Within PBEsol, BeZn2CdSe4 (P-42m, no. 111) is found to have a Debye temperature from elastic wave velocities of 269.9 K.
Experiment gives CaMgSi (Pnma) a volume of 22.68 Å³/atom (100 K, diffraction). CaMgSi (P63mc, no. 186) was studied in r2SCAN, where its volume equals 22.9 A^3/atom.
Within optB86b-vdW, MgCdZn4Se2Te4 (C222, no. 21) (remark: doubtful: it includes the strain energy of another functional's geometry) is found to have a CdZn2SeTe2–MgZn2SeTe2 mixing energy (I-4m2 endmembers as reference) of -0.483 meV/atom.
When NbAs2 (C2/m) is measured, a = 9.402, b = 3.395, c = 7.821 Å (powder X-ray diffraction, on the paper's own axes). When unstrained NbAs2 (monoclinic, C2/m) is measured, the density is 7.41 g/cm³. NbAs2 (C2/m, no. 12) (-3% isotropic strain within the (100) plane) was studied in r2SCAN, where its lattice parameter a equals 9.408 Å, its b equals 3.316 Å, its c-axis length equals 7.604 Å, its mass density equals 7.705 g cm⁻³, its mean nearest-neighbour (NN) spacing equals 2.587 Å and its shortest center-to-vertex distance in the As coordination polyhedron equals 2.443 Å.
Nb2FePtSn2 (I-42d, no. 122) (-1.5% isotropic strain within the (100) plane) was studied in HSE06, where its volume equals 18.3 A^3/atom.
Ga5AlP4As2 (P3m1, no. 156) (uniaxial ε_[11-20] = +2%, ε_⊥ = 0) was studied in WC, where its calculated band gap equals 0.36 eV.
Within MS2, LiYPdPb (F-43m, no. 216) is found to have a volume of 19.3 A^3/atom.
ScAl5N6 (P-4m2) was studied in LDA, where its calculated band gap equals 2.53 eV.
Within rigid-ion Morse (force field), Ca2GeO4 (Fddd, no. 70) is found to have a VRH shear modulus G of 37.18 GPa, a modulus of elasticity (Hill average) of 98.24 GPa, a Voigt-Reuss-Hill Poisson ratio ν_VRH of 0.321, a longitudinal acoustic velocity (polycrystalline average) of 6.267 km/s, a S-wave velocity of the polycrystalline material of 3.218 km/s and a Debye temperature from elastic wave velocities of 441.8 K.
Within r2SCAN, CaBe3 (P63/mmc, no. 194) is found to have a volume of 16.0 A^3/atom.
AlLaCu (P4/nmm, no. 129) was studied in HSE06, where its calculated band gap equals 0.00 eV.
Within PBEsol, VMnGa2 (F-43m) (on the lattice of VMnAl2) (remark: without LO-TO splitting) is found to have a top zone-centre optical mode of 263 1/cm.